{"compound": "β-H₂CdO₂", "system": "-1% (0001) biaxial strain", "method": "PBE+D3(BJ)", "volume [Å³/atom]": 9.8, "measured": "unstrained H2CdO2 (Cm): volume = 9.85 Å³/atom (diffraction)"}
{"compound": "RuNbN₂", "space_group": "P3̄m1, #164", "system": "keeping the TaNbN₂ lattice", "method": "AM05", "density of states within about 0.2 eV of the Fermi level [states/eV per atom]": 0.804}
{"compound": "delafossite LaCuO2", "space_group": "R-3m", "system": "at 8 GPa", "method": "PBE+U", "volume [Å³/atom]": 17.4, "measured": "LaCuO2 (R-3m) at ambient pressure: volume = 18.10 Å³/atom (diffraction)"}
{"compound": "Mo₃Al", "space_group": "Pm3̄m, #221", "method": "r²SCAN", "volume [Å³/atom]": 15.4}
{"compound": "alpha-gallium", "system": "-0.5% uniaxial strain parallel to [100]", "method": "GGA-PBEsol", "remark": "doubtful: the k-mesh, or the interpolation on it, may be too coarse", "lattice constant a [Å]": 4.505, "lattice constant b [Å]": 7.583, "lattice constant c [Å]": 4.463, "measured": "Ga (Cmce): a = 4.521, b = 7.662, c = 4.527 Å (293 K, on the paper's own axes)"}
{"compound": "ordered In₀.₂₅Al₀.₇₅P", "space_group": "I4̄2m, #121", "method": "HSE06@PBE", "computed band gap [eV]": 2.37}
{"compound": "AlB₂As₃", "space_group": "I4̄m2, #119", "method": "PW91", "elastic constant C33 [GPa]": 203.7, "elastic constant C44 [GPa]": 83.48, "Poisson's ratio (Hill average)": 0.204, "Vickers hardness (empirical estimate) [GPa]": 11.31, "longitudinal speed of sound in a polycrystal [km/s]": 6.708, "transverse speed of sound in a polycrystal [km/s]": 4.092}
{"compound": "MoSiC₂", "space_group": "P4̄m2, #115", "method": "SevenNet-0 (machine-learned potential)", "bulk modulus [GPa]": 188}
{"compound": "ZrScNi4Si4", "space_group": "Cmmm", "method": "LDA", "density of states within about 0.4 eV of the Fermi level [states/eV per atom]": 0.609, "energy of mixing from ScNi2Si2 and ZrNi2Si2 in the I4/mmm structure [meV/atom]": -1.304}
{"compound": "hexagonal diamond Si", "space_group": "P63/mmc", "method": "revPBE", "volume [Å³/atom]": 20.8, "measured": "Si (Fd-3m): volume = 20.02 Å³/atom (298 K, diffraction)"}
{"compound": "ordered Cd₀.₅Zn₀.₅Te", "space_group": "P4̄m2, #115", "method": "PET-OMAD-S (machine-learned potential)", "remark": "without LO-TO splitting", "highest zone-center phonon frequency [cm-1]": 174}
{"compound": "Li₂HCl", "space_group": "P4/mmm, #123", "method": "GGA-PBEsol", "density [g/cm³]": 1.568, "mean distance to the nearest neighbour [Å]": 2.350, "mean distance from Cl to its 6 nearest neighbours [Å]": 2.371, "mean distance from H to its 6 nearest neighbours [Å]": 2.371}
{"compound": "c-boron phosphide", "system": "+1.6% uniaxial strain parallel to [001]", "method": "GGA-PBEsol", "bulk modulus [GPa]": 163, "measured": "unstrained BP (diamond-like, F-43m): bulk modulus = 174 GPa"}
{"compound": "Ga₃NP₂", "space_group": "I4̄m2, #119", "system": "+0.75% (001) biaxial strain", "method": "PET-OMat-S (machine-learned potential)", "volume [Å³/atom]": 17.6}
{"compound": "HgAs₂O₆", "space_group": "P3̄1m, #162", "method": "LDA", "volume [Å³/atom]": 11.2, "measured": "volume = 11.28 Å³/atom (293 K, diffraction)"}
{"compound": "GaAl₂N₃", "space_group": "P3m1, #156", "system": "-1% (0001) biaxial strain", "method": "GGA-PBEsol", "strain normal to the (0001) plane [%]": 0.418}
{"compound": "Ba", "space_group": "Im-3m", "system": "at 3 GPa", "method": "r²SCAN", "mean Fermi velocity [10⁵ m/s]": 4.853, "Drude plasma energy (mean over directions) [eV]": 3.900, "resistivity times mean free path, ρλ (mean over directions) [10⁻¹⁶ Ω m²]": 17.17}
{"compound": "AlAg", "space_group": "P3m1, #156", "method": "GGA-PBEsol", "density [g/cm³]": 6.855, "mean distance to the nearest neighbour [Å]": 2.720, "lattice constant a [Å]": 2.926, "lattice constant c [Å]": 8.811, "mean distance from the Ag site to its 12 nearest neighbours [Å]": 2.866}
{"compound": "ordered AlP₀.₅Sb₀.₅", "space_group": "P4̄m2, #115", "method": "GGA-PBEsol", "hole mass (harmonic mean over directions) [m_e]": 0.234}
{"compound": "lithium bifluoride (LiHF₂)", "space_group": "I4/mcm, #140", "method": "HSE06@PBE", "computed smallest direct gap [eV]": 10.35}
{"compound": "hcp rhenium", "system": "+2.4% biaxial (0001) strain at constant perpendicular cell length", "method": "GGA-PBEsol", "density of states within about 0.2 eV of the Fermi level [states/eV per atom]": 0.890, "mean Fermi velocity [10⁵ m/s]": 4.543, "Drude plasma energy (mean over directions) [eV]": 7.198, "Drude plasma energy (in the basal plane) [eV]": 6.632, "Drude plasma energy (along c) [eV]": 8.212, "resistivity times mean free path, ρλ (mean over directions) [10⁻¹⁶ Ω m²]": 5.976}
{"compound": "zinc-blende boron arsenide", "system": "at 9 GPa", "method": "GGA-PBEsol", "Poisson's ratio (Hill average)": 0.189, "longitudinal speed of sound in a polycrystal [km/s]": 8.093, "transverse speed of sound in a polycrystal [km/s]": 5.010, "elastic Debye temperature [K]": 701.3, "measured": "BAs (cubic, F-43m) at ambient pressure: Poisson's ratio = 0.22; BAs (zincblende, F-43m) at ambient pressure: Debye temperature = 800 K"}
{"compound": "δ-titanium hydride", "space_group": "Fm3̄m, #225", "method": "LDA (VWN)", "density of states within about 0.2 eV of the Fermi level [states/eV per atom]": 0.580, "mean Fermi velocity [10⁵ m/s]": 1.913}
{"compound": "rock-salt lead selenide", "system": "+2.4% uniaxial strain parallel to [001]", "method": "r²SCAN", "volume [Å³/atom]": 30.0, "measured": "unstrained PbSe (Fm-3m): volume = 28.45 Å³/atom (120 K, diffraction)"}